triclinic CdPb5S2Se4 (P1) | HISS+SOC | theoretical smallest direct gap: 0.811 eV
trigonal Rb2LiAlF6 (P-3m1) | HSE06 | theoretical smallest direct gap: 9.126 eV
orthorhombic GaAlB2Sb4 (Pmm2), +3% isotropic strain within the (001) plane | PBE0+SOC | theoretical smallest direct gap: 0.908 eV | energy relative to the unstrained cell: 17.14 meV/atom | mean in-plane stress, positive in tension: 3.796 GPa
orthorhombic Hg3MgSeTe3 (Pmm2) | HSE06 | theoretical smallest direct gap: 0.542 eV
trigonal Ag4In3GaO8 (P-3m1) | HSE06 | theoretical smallest direct gap: 2.568 eV
Sr6SiO8 (Fm-3m) | HSE06 | theoretical smallest direct gap: 3.202 eV
tetragonal Cu2InGaTe4 (I-4) | evGW0@r2SCAN | theoretical smallest direct gap: 1.604 eV [experiment: Cu2InGaTe4 (alloy, I-42d): band gap 1.27 eV (film, optical absorption)]
K3RbBeAs2 (R3m) | PBEsol | theoretical smallest direct gap: 0.970 eV